Calculated properties

[HSE06@PBE] InGaSSe (P-6m2), +1.5% biaxial strain in the (0001) plane: theoretical direct band gap = 0.958 eV
[LDA] La2ZnTi3O10 (I-4m2): theoretical direct band gap = 2.198 eV
[PBE0@PBE] quartz (SiO2) (P3221), +2% biaxial strain in the (0001) plane, other dimensions held: theoretical direct band gap = 8.472 eV; vs experimental value: unstrained SiO2 (P42/mnm): optical gap 8.75 eV (single crystal, 290 K, optical absorption threshold)
[HSE06] rock-salt CdS (Fm-3m): theoretical direct band gap = 2.421 eV; vs experimental value: CdS (wurtzite, P63mc): band gap 2.42 eV (at Γ)
[SCAN] AuCl, two-dimensional structure, +0.5% biaxial strain in its plane: theoretical direct band gap = 2.568 eV
[HSE06] Ge5Si3 (P3m1), at 2 GPa: theoretical direct band gap = 1.009 eV
[revPBE] BaSrZr2O6 (Cmmm): theoretical direct band gap = 3.441 eV
[HSE06] Ga2TeSe, two-dimensional structure, +2% biaxial strain in its plane: theoretical direct band gap = 2.071 eV
[PBE+D3(BJ)] ZnS (P63/mmc): theoretical direct band gap = 1.466 eV; vs experimental value: ZnS (zincblende, F-43m): band gap 3.66 eV (300 K, direct)
[HSE06@PBE] Ba2BiSbO6 (Fm-3m), +2.4% biaxial strain in the (001) plane: theoretical direct band gap = 3.898 eV
[GW (G₀W₀@PBE)] Cd2SeTe (P-4m2): theoretical direct band gap = 0.911 eV
[PBE] GaAl2N3 (Cm): theoretical direct band gap = 3.184 eV; vs experimental value: GaAl2N3 (alloy, P63mc): band gap 4.87 eV (film, optical transmittance and reflectance)
[r2SCAN+D3(BJ)] Sb2SeTe2, two-dimensional structure, +0.75% uniaxial strain along a shortest lattice vector: theoretical direct band gap = 0.955 eV
[AM05] YScInN3 (P3m1): theoretical direct band gap = 2.033 eV
[PBE+D3] ZnGeBr5Cl, two-dimensional structure: theoretical direct band gap = 1.684 eV
[PBEsol] W2Se3S, two-dimensional structure: theoretical direct band gap = 1.575 eV
[GW (G₀W₀@PBE)] Cs2SnPbI6 (P4/m): theoretical direct band gap = 1.603 eV; vs experimental value: Cs2SnPbI6 (alloy, Pnma): band gap 1.35 eV (film, optical absorption onset)
[HSE06@PBE] Al5InWO12 (P1): theoretical direct band gap = 4.845 eV
[HSEsol] La2CdTiO6 (Fm-3m): theoretical direct band gap = 4.159 eV
[PBE] SrMgOS (R3m), at 8 GPa: theoretical direct band gap = 2.446 eV
[HSE06] AuBr (I41/amd): theoretical direct band gap = 2.703 eV
[PBE+D3(BJ)] GaBNAs (P-6m2): theoretical direct band gap = 0.766 eV
[HSEsol] Bi5SbTe9, two-dimensional structure, +0.5% biaxial strain in its plane: theoretical direct band gap = 1.524 eV
[mBJ] Mg2Zn3S5 (R3m), +3% biaxial strain in the (0001) plane: theoretical direct band gap = 3.729 eV
[HSE06] aktashite (Cu6Hg3As4S12), +0.5% uniaxial strain along [0001]: theoretical direct band gap = 1.171 eV
[GW (G₀W₀@PBE)] InGaN2 (P3m1), at 6 GPa: theoretical direct band gap = 0.964 eV; vs experimental value: In0.5Ga0.5N (alloy, wurtzite, P63mc): band gap 1.75 eV (film, 295 K, optical absorption)
[HSE06@PBE] In2SeS (P21/m): theoretical direct band gap = 1.829 eV
[HSE06] AlBP2 (P3m1): theoretical direct band gap = 1.746 eV
[WC] SnO2 (I41/amd), on the lattice of TiO2: theoretical direct band gap = 4.044 eV; vs experimental value: unstrained SnO2 (tetragonal, P42/mnm): band gap 3.6 eV
[HSE06@PBE] ZrSn4S10 (P-3m1), -1.6% biaxial strain in the (0001) plane: theoretical direct band gap = 2.263 eV
[vdW-DF-cx] monoclinic HfO2 (P21/c), +3% biaxial strain in the (001) plane: theoretical direct band gap = 3.933 eV; vs experimental value: unstrained HfO2 (monoclinic, P21/c): smallest direct gap 5.61 eV (powder, 300 K, diffuse reflectance)
[HSE06] Pb2SSe (R-3m), at 1 GPa: theoretical direct band gap = 0.655 eV; vs experimental value: PbS0.5Se0.5 (alloy, Fm-3m) at ambient pressure: band gap 0.33 eV (300 K)